Simulation summary

GeI2 (P3m1) by HSE -> calculated direct band gap 2.618 eV; vs measured: GeI2 (P-3m1): band gap 2.59 eV (optical measurement)
BaBi2B2O7 (R32) by AM05 -> calculated direct band gap 2.615 eV
AlScIn2N4 (Cm) by HSE -> calculated direct band gap 3.009 eV
Nb2O5 (C2/m) by HSE -> calculated direct band gap 4.147 eV; vs measured: Nb2O5 (orthorhombic T-phase, Pbam): band gap 3.42 eV (powder, UV-vis spectroscopy)
KCdP (P6_3/mmc) by HSE -> calculated direct band gap 1.024 eV
InGa2Al2N5 (R3m) by PBE0 -> calculated direct band gap 2.856 eV
NaICl2 (R-3m) by GGA-PBEsol -> calculated direct band gap 2.303 eV
CaMgTl2BrCl5 (P1) by LDA (remark: doubtful) -> calculated direct band gap 3.463 eV
AlBP2 (P-4m2), uniaxial strain ∥ [110]: -1.5% by r2SCAN0 -> calculated direct band gap 2.311 eV
Ga4Al3N7 (R3m) by HISS -> calculated direct band gap 4.600 eV, harmonic mean of the directional hole effective masses 0.677 m0
InGaAl2Sb2As2 (Cm) by HSE -> calculated direct band gap 0.905 eV
MgZnPb2Br8 (C2/m), uniaxial strain ∥ [010]: -3% by r2SCAN+D3(BJ) -> calculated direct band gap 3.271 eV
ScInCO (P63mc) by HSE -> calculated direct band gap 1.741 eV
tetragonal rutile SnO2, +2% biaxial strain parallel to (100) by LC-ωPBE -> calculated direct band gap 8.173 eV; vs measured: unstrained SnO2 (rutile, P42/mnm): band gap 3.7 eV
ZrSnPtS6 (P3m1) by rVV10 -> calculated direct band gap 1.163 eV
MgLi2SiTe4 (I-42m), under uniaxial strain of +2% in the [100] direction, other dimensions fixed by HSE -> calculated direct band gap 2.249 eV
MgHgZn2S4 (P3m1) by HSE -> calculated direct band gap 2.008 eV, harmonic mean of the directional hole effective masses 0.520 m0
stannite CuZn2GaSe4 by GW (G0W0 from r2SCAN) -> calculated direct band gap 1.529 eV
stannite Cu2ZnSiTe4 (I-42m) by GGA-PBEsol -> calculated direct band gap 0.255 eV; vs measured: band gap 1.47 eV (stannite, 300 K, direct)
cubic Cs2NaAlF6 (Fm-3m), +2% biaxial strain parallel to (001) by LDA -> calculated direct band gap 7.133 eV
Rb2Mg2AsSb (P4mm) by optPBE-vdW -> calculated direct band gap 0.998 eV
YSO (Cmce) by LDA -> calculated direct band gap 1.911 eV
CsHSe (R3m) by WC -> calculated direct band gap 2.633 eV
Rb4I3BrF4 (Amm2), uniaxial strain ∥ [001]: +1.5% by CAM-B3LYP -> calculated direct band gap 5.719 eV
Y2AlInBr8 (P-1), in the Y2AlInI8 lattice by SCAN -> calculated direct band gap 2.430 eV
LuGaAl2Se6 (R3m) by HSE -> calculated direct band gap 1.399 eV
NaInGeF6 (P312), in the NaInSnF6 lattice by HSE -> calculated direct band gap 5.194 eV
ZrSSe (P3m1), pressurized to 3 GPa by PBE0 -> calculated direct band gap 2.525 eV
TlHF2 (R-3m), uniaxial strain ∥ [0001]: -0.5% by HSE -> calculated direct band gap 5.600 eV
MgCd3SSe3 (R3m), +2% biaxial strain in the (0001) plane by DD-RSH-CAM -> calculated direct band gap 2.319 eV
SrS3 (Aea2) by HSE -> calculated direct band gap 2.203 eV
A-type La2O3, uniaxial strain ∥ [1-100]: -0.75% by HSE -> calculated direct band gap 5.405 eV, E(ε) − E(0) 0.275 meV atom⁻¹, uniaxial normal stress (compression negative) -0.638 GPa; vs measured: La2O3 (C-form, Ia-3): optical gap 5.6 eV (film, onset of strong absorption, UV absorption edge)